Computed values

RhCo (P2$_1$/m, #11) (on the lattice of CoFe) was studied in GGA-PBE, where its density of states within about 0.2 eV of the Fermi level equals 1.497 states/eV per atom, its spin polarisation near the Fermi level equals 16.97 % and its largest spin moment on one atom equals 1.364 μB. calcite-type FeBO3 (R-3c) (+0.8% uniaxial strain along [0001]) was studied in LDA (remark: not the ground state), where its density of states within about 0.2 eV of the Fermi level equals 0.382 states/eV per atom, its spin polarisation near the Fermi level equals -27.11 % and its largest spin moment on one atom equals 4.178 μB. Experiment gives unstrained FeBO3 (R-3c) an ordered moment of 4.7 μB (for Fe, at 77 K). Within GGA-PBE, K$_6$CSe (P-6m2, #187) (at 12 GPa) is found to have a density of states within about 0.2 eV of the Fermi level of 0.449 states/eV per atom. Al$_4$Ni$_2$CoCu (Pmmm, #47) (+2% uniaxial strain along [010]) was studied in PW91, where its density of states within about 0.2 eV of the Fermi level equals 0.458 states/eV per atom. B2 AgMg was studied in GGA-PBEsol, where its density of states within about 0.2 eV of the Fermi level equals 0.285 states/eV per atom, its mean Fermi velocity equals 12.87 10⁵ m/s and its melting point equals 1098 K. Experimentally, AgMg (Pm-3m) has a melting point of 840 °C, or 1113 K (body-centred cubic). AgCo$_2$ (P-3m1, #164) (on the lattice of Co2Pd) was studied in GGA-PBE, where its density of states within about 0.2 eV of the Fermi level equals 0.692 states/eV per atom, its mean Fermi velocity equals 4.063 10⁵ m/s, its spin polarisation near the Fermi level equals -56.31 % and its largest spin moment on one atom equals 1.682 μB. Si$_2$CGe (P-4m2, #115) was studied in GGA-PBE, where its density of states within about 0.2 eV of the Fermi level equals 0.207 states/eV per atom and its mean Fermi velocity equals 4.934 10⁵ m/s. Within r²SCAN, TlIn$_3$SbBi$_3$ (Amm2, #38) (+3% biaxial strain in the (001) plane, other dimensions held) is found to have a density of states within about 0.2 eV of the Fermi level of 0.367 states/eV per atom, an energy relative to the unstrained cell of 13.94 meV/atom and a mean in-plane stress, positive in tension of 2.267 GPa.